DFT results

1. H2Cd2O2BrCl (space group P3m1), 3 + 3 superlattice: GGA-PBEsol calculated energy gap 1.53 eV
2. SbGaSe2S, atomically thin sheet: r2SCAN+rVV10 calculated lowest direct bandgap 1.421 eV
3. TiRuPtCu (space group Pmmm): GGA-PBE (remark: doubtful: it includes the strain energy of another functional's geometry) formation energy -0.46 eV/atom
4. Y4SbBi3 (space group No. 221): PET-OMAD-S+D3(BJ) (machine-learned potential) VRH shear modulus G 35.78 GPa, E_Hill 90.23 GPa, elastic tensor component C11 169.2 GPa, elastic tensor component C12 9.73 GPa, elastic tensor component C44 19.50 GPa, max. Γ phonon freq. (computed cell) 168.1 1/cm
5. WSeTe, sheet, two layers, turned 180°, Te over Se: HSE (remark: doubtful) ionization energy 5.67 eV
6. WSTe, atomically thin sheet, two layers, parallel, S over Te: GGA-PBE (remark: doubtful) conduction band minimum below the vacuum level 2.99 eV
7. ZrRu3C (space group No. 221): GGA-PBEsol (remark: doubtful: it includes the strain energy of another functional's geometry) formation energy -0.36 eV/atom
8. CsSnClIBr (space group No. 123), 1 + 1 superlattice: MS2 (remark: doubtful: it includes the strain energy of another functional's geometry) formation energy -1.30 eV/atom
9. HfZrBr3Cl3 (space group No. 157), 1 + 1 superlattice: PBE+D3(BJ) formation energy -1.73 eV/atom
10. Ti4P2IBr (space group P-6m2), 2 + 2 superlattice: PW91 density of electronic states g(E) within roughly 0.4 eV on either side of the Fermi level 0.622 states/eV per atom
11. Ce2TeI2, atomically thin sheet: PBEsol+D3 WF 3.82 eV
12. LaGdPt2Bi2 (space group No. 115), 1 + 1 superlattice: PET-OMat-S (machine-learned potential) VRH shear modulus G 36.12 GPa, E_Hill 94.47 GPa, Poisson's ratio (Voigt–Reuss–Hill average) 0.308, longitudinal sound speed in the polycrystalline material 3.398 km/s, vt (polycrystal) 1.791 km/s, ΘD (elastic) 198.4 K
13. copper monoiodide, atomically thin sheet: r2SCAN+D3(BJ) calculated energy gap 2.57 eV
14. ordered Hg0.5Zn0.5Se (space group No. 186): GGA-PBE formation energy -0.42 eV/atom
15. silver gallate (space group No. 156): GGA-PBEsol volume per atom 13.2 Å^3/atom [observed: AgGaO2 (Pna21): volume 13.59 Å³/atom (293 K, diffraction)]
16. MnNF (space group No. 65): HSE highest spin moment of any atom 3.754 Bohr magnetons
17. MoVS2TeSe (space group No. 156), 2 + 2 superlattice: PBE+D3(BJ) density of electronic states g(E) within roughly 0.4 eV on either side of the Fermi level 0.346 states/eV per atom, degree of spin polarisation around EF -27.26 %, highest spin moment of any atom 0.673 Bohr magnetons
18. LuTlPI, sheet: r²SCAN (remark: doubtful: it includes the strain energy of another functional's geometry) formation energy -1.13 eV/atom
19. Zn4TeSSe2 (space group P3m1), 1 + 1 superlattice: r²SCAN volume per atom 23.3 Å^3/atom
20. Th2Sn3Bi3 (space group No. 166), 2 + 2 superlattice: DFT-LDA density of electronic states g(E) within roughly 0.4 eV on either side of the Fermi level 0.611 states/eV per atom
21. GeBi2SeTe3, atomically thin sheet, two layers, turned 180°, Se over a deeper Te: HSE03 (remark: doubtful: the step to a band edge, which was taken from another method's bands, may not hold here) calculated energy gap 0.00 eV
22. TiPdPtNiSi4 (space group No. 6), 1 + 1 superlattice: MACE-MPA-0 (machine-learned potential) bulk modulus B0 146 GPa
23. SnZnSe2, atomically thin sheet: DFT-LDA (remark: doubtful) conduction band minimum below the vacuum level 5.26 eV
24. ordered W0.75Mo0.25 (space group No. 10): r²SCAN density of electronic states g(E) within roughly 0.4 eV on either side of the Fermi level 0.462 states/eV per atom